Simulation summary

According to PET-OMAD-S (machine-learned potential), YNiC2 (Amm2) ((001) in-plane biaxial strain of -3%) has a cell volume per atom of 11 Å³/atom.

At the PBEsol level, LuSe (P63/mmc) shows a cell volume per atom of 22 Å³/atom. Experimentally, LuSe (Fm-3m) has a volume of 21.67 Å³/atom (diffraction).

At the PBEsol level, Cd2SSe (R3m) (+1.5% biaxial strain in the (0001) plane) shows a cell volume per atom of 27 Å³/atom.

At the r2SCAN level, Hf2TiMoSi4 (Pm) ((001) in-plane biaxial strain of +1%) shows a cell volume per atom of 16 Å³/atom.

According to PBEsol, InBr (Pm-3m) has a cell volume per atom of 29 Å³/atom. Measurements on InBr (Cmcm) find a volume of 32.67 Å³/atom (diffraction).

At the MACE-MPA-0 (machine-learned potential) level, rutile GeO2 (P42/mnm) (+1.5% biaxial strain in the (110) plane) shows a cell volume per atom of 10 Å³/atom. In the lab, unstrained GeO2 (P42/mnm) shows a volume of 9.20 Å³/atom (diffraction).

According to PBE, TaNb2AsP2 (Cm) (+2% strain applied along the [100] axis) has a cell volume per atom of 17 Å³/atom.

According to CHGNet 0.3.0+D3(BJ) (machine-learned potential), Sn2GeSe6 (C2/m) ((001) in-plane biaxial strain of -2.4%) has a cell volume per atom of 24 Å³/atom.

According to PBEsol, zeta-Nb4C3 has a cell volume per atom of 12 Å³/atom.

At the GFN1-xTB (tight binding) level, ordered Ge0.375Si0.625 (Cmm2) (at a pressure of 6 GPa) shows a cell volume per atom of 21 Å³/atom.

At the PET-MAD-S 1.6 (machine-learned potential) level, Ba2ZrTiO6 (P4/mmm) (+1% strain applied along the [110] axis) shows a cell volume per atom of 14 Å³/atom.

At the PBE level, η2-AlCu (+4.5% strain applied along the [001] axis) shows a cell volume per atom of 15 Å³/atom. Experimentally, unstrained AlCu (C2/m) has a volume of 14.03 Å³/atom (diffraction).

According to PBE, CsTiCl3 (P63/mmc) ((0001) in-plane biaxial strain of -1%) has a cell volume per atom of 28 Å³/atom.

At the LDA level, CoNi2Al3 (P4/mmm) (-1% biaxial strain in the (001) plane) shows a cell volume per atom of 11 Å³/atom.

At the r2SCAN level, ZnI2O6 (P21) ((001) in-plane biaxial strain of -0.75%) shows a cell volume per atom of 15 Å³/atom.

At the MS2 level, W6CoCu (Pm-3) (remark: doubtful) shows a cell volume per atom of 14 Å³/atom.